Calculated properties

[r2SCAN+U] NaCoF3 (Cmcm): average volume per atom = 11.4 Å³ per atom; vs experiment: NaCoF3 (Pnma): volume 11.83 Å³/atom (293 K, diffraction)
[r2SCAN+rVV10 shifted to the HSE06 gap] Pb4Te3I2 (C2/m): n_∞ = 3.58, high-frequency relative permittivity = 12.8, real part of the complex refractive index at 589 nm = 5.17, long-wavelength birefringence = 0.422, Δn(589 nm) = 1.498, E_onset (direct absorption, α = 1/μm) = 1.66 eV
[r2SCAN] Sc4Pt5Al (P4/mmm): DOS(E_F) = 0.42 per eV per atom
[r2SCAN] NbNiIn (I4mm): mean atoms-in-molecules (AIM) basin volume for Nb = 15.8 Å³, mean atoms-in-molecules (AIM) basin volume for Ni = 14.2 Å³, mean atoms-in-molecules (AIM) basin volume for In = 18.7 Å³
[HSE06] HgZnTe2 (Pmn21): computed band-gap energy = 0.92 eV
[r2SCAN] Sr3In4Ge4 (Immm): R(450 nm) = 58 %, R(550 nm) = 59 %, R(633 nm) = 59 %, R(650 nm) = 59 %
[r2SCAN] YMgGa3 (Cmcm): G-modulus = 45.4 GPa, E = 112 GPa, Poisson's ratio = 0.23, volumetric mass density = 5.21 g/cc, B = 68.3 GPa, universal elastic anisotropy index = 0.31
[r2SCAN] Sr2Zn3Al (Fmmm): electric field gradient V_zz at Al = 1.63 ×10²¹ V/m², quadrupole asymmetry parameter for aluminum = 0.24, absolute value of the nuclear quadrupole coupling constant of aluminum = 5.79 MHz, frequency of the uppermost Al NQR line = 1.72 MHz